DFT results

At the MACE-MPA-0 (machine-learned potential) level, fluorite-type CoSi2 (ε_[110] = +3%, uniaxial) shows a V/N of 13.1 Å^3/atom. When unstrained CoSi2 (Fm-3m) is measured, the volume is 12.87 Å³/atom (diffraction). At the MACE-MPA-0 (machine-learned potential) level, Zr2Rh4AlSb (R-3m) (-2% (0001) biaxial strain) shows a V/N of 16.5 Å^3/atom. According to r2SCAN, PbHfO3 (Imma) has a V/N of 13.8 Å^3/atom. Experiment gives PbHfO3 (Pbam) a volume of 14.10 Å³/atom (100 K, diffraction). According to PBE, SiHfCN (P4/mmm) has a V/N of 11.0 Å^3/atom. At the PBEsol level, ScIn2AlO6 (R3) shows a V/N of 11.3 Å^3/atom. At the PBEsol level, Zn5STe4 (R3m) (+2.4% (0001) biaxial strain) shows a V/N of 27.0 Å^3/atom. According to PBEsol, B1 TaC has a V/N of 11.0 Å^3/atom. Measurements on it find a volume of 11.04 Å³/atom (diffraction). According to optB86b-vdW, TiSi (Cmmm) (-0.5% biaxial strain in the (010) plane) has a V/N of 14.4 Å^3/atom. According to PBE, HfNbCN (R3m) (ε_[0001] = -1%, uniaxial) has a V/N of 11.5 Å^3/atom. At the rev-vdW-DF2 level, NiPSe3 (R3) (+1.5% (0001) biaxial strain) shows a V/N of 21.2 Å^3/atom. According to PBE, CoNi3Si8 (Pmmm) (+1% biaxial strain in the (001) plane) has a V/N of 13.4 Å^3/atom. According to PBEsol, AuCuSn2 (P3m1) has a V/N of 20.4 Å^3/atom. According to MACE-MPA-0+D3(BJ) (machine-learned potential), KLiTa2O6 (Cmmm) has a V/N of 12.4 Å^3/atom. According to LDA, Ti2Pt2AlP (R3m) has a V/N of 16.5 Å^3/atom. At the r2SCAN+rVV10 level, Ga2InBN4 (P3m1) shows a V/N of 10.3 Å^3/atom. According to r2SCAN+D3(BJ)-ATM, Ta2CN (P3m1) (-3% biaxial strain in the (0001) plane) has a V/N of 12.9 Å^3/atom.